Computed values

formula & space group & case & theory & volume [Å³/atom] & expt. \\
\hline
tetragonal K$_{2}$In$_{2}$PbSn & P4mm, no. 99 & - & MS-PBEl & 35 & - \\
tetragonal Zr$_{2}$SiSb$_{3}$ & P$\bar{4}$m2, no. 115 & - & SevenNet-l3i5 (machine-learned potential) & 22 & - \\
orthorhombic Sr$_{2}$SnBi$_{2}$ & Cmc2$_{1}$, no. 36 & - & PET-OMat-S (machine-learned potential) & 37 & - \\
cubic InTe (indium(II) telluride) & Fm$\bar{3}$m, no. 225 & (111)-plane biaxial strain: +1.2% & rSCAN & 31 & unstrained InTe (Fm-3m): volume = 29.22 Å³/atom (diffraction) \\